First-principles data

Ba3Sc2Bi4 (space group No. 12), neutral barium vacancy (V_Ba) (3-fold site), 27-atom supercell / r2SCAN / calculated largest energy gap near the Fermi level 0.386 eV / calculated energy separation between the highest filled and lowest empty states 0.000 eV
α-Li2O, nickel substituting for lithium (Ni_Li), sublattice concentration 1/32 / PBEsol / calculated largest energy gap near the Fermi level 2.134 eV / calculated energy separation between the highest filled and lowest empty states 0.000 eV [experiment: undoped Li2O (Fm-3m): optical gap = 6.6 eV (optical absorption)]
wolframite-type NiMoO4, lithium substituting for nickel (Li_Ni), sublattice concentration 1/4 / HSE06 (remark: not the ground state) / calculated largest energy gap near the Fermi level 2.450 eV / calculated energy separation between the highest filled and lowest empty states 0.000 eV / net magnetic moment of the simulation cell (spin only) 5 μB / maximum atom-resolved spin moment 1.585 μB [experiment: undoped NiMoO4 (P2/c): band gap = 1.7 eV (polycrystal, 295 K, optical reflectance edge)]
Mg2CdZnTe4 (space group No. 38) / HISS+SOC / calculated largest energy gap near the Fermi level 2.318 eV / calculated energy separation between the highest filled and lowest empty states 2.318 eV
Ga2AlPAs2 (space group No. 5), lead substituting for gallium (Pb_Ga) (next to 3 As and 1 P), sublattice concentration 1/12 / HSE06 / calculated largest energy gap near the Fermi level 1.096 eV / calculated energy separation between the highest filled and lowest empty states 0.000 eV
Pt4S3Se5, sheet / HSE06 / calculated largest energy gap near the Fermi level 2.107 eV / calculated energy separation between the highest filled and lowest empty states 2.107 eV
MoSCl3 (space group No. 2) / HSEsol / calculated largest energy gap near the Fermi level 2.313 eV / calculated energy separation between the highest filled and lowest empty states 2.313 eV / maximum atom-resolved spin moment 0.776 μB
Cu2CdSiS2Se2 (space group No. 42) / r2SCAN / calculated largest energy gap near the Fermi level 1.097 eV / calculated energy separation between the highest filled and lowest empty states 1.097 eV
Ca2LaBiO6 (space group R-3), S substituting for O, 16.7% S / HSE06 / calculated largest energy gap near the Fermi level 2.650 eV / calculated energy separation between the highest filled and lowest empty states 2.650 eV
wolframite-type MgMoO4, scandium substituting for molybdenum (Sc_Mo), sublattice concentration 1/4 / PBEsol (remark: doubtful) / calculated largest energy gap near the Fermi level 2.017 eV [experiment: undoped MgMoO4 (C2/m): band gap = 4.97 eV (single crystal, optical absorption edge)]
La2YLu3O9 (space group No. 156) / HSE06 / calculated largest energy gap near the Fermi level 5.499 eV / calculated energy separation between the highest filled and lowest empty states 5.499 eV
MgCd5S6 (space group No. 156), tellurium substituting for sulfur (Te_S) (site 2 of 6), sublattice concentration 1/18 / DD-PBE0 / calculated largest energy gap near the Fermi level 2.380 eV / calculated energy separation between the highest filled and lowest empty states 2.380 eV
SnGe8Si3 (space group No. 25) / HSE06 / calculated largest energy gap near the Fermi level 0.711 eV / calculated energy separation between the highest filled and lowest empty states 0.711 eV
ZnAl2O4 spinel, selenium substituting for oxygen (Se_O), sublattice concentration 1/16 / r2SCAN / calculated largest energy gap near the Fermi level 2.898 eV / calculated energy separation between the highest filled and lowest empty states 2.898 eV
CaHfN2 (space group No. 166) / HSE06 / calculated largest energy gap near the Fermi level 1.457 eV / calculated energy separation between the highest filled and lowest empty states 1.457 eV
In2Al5P2As5 (space group Cm), neutral P-on-As antisite (site 3 of 5), 42-atom cell / HSE06 / calculated largest energy gap near the Fermi level 1.696 eV / calculated energy separation between the highest filled and lowest empty states 1.696 eV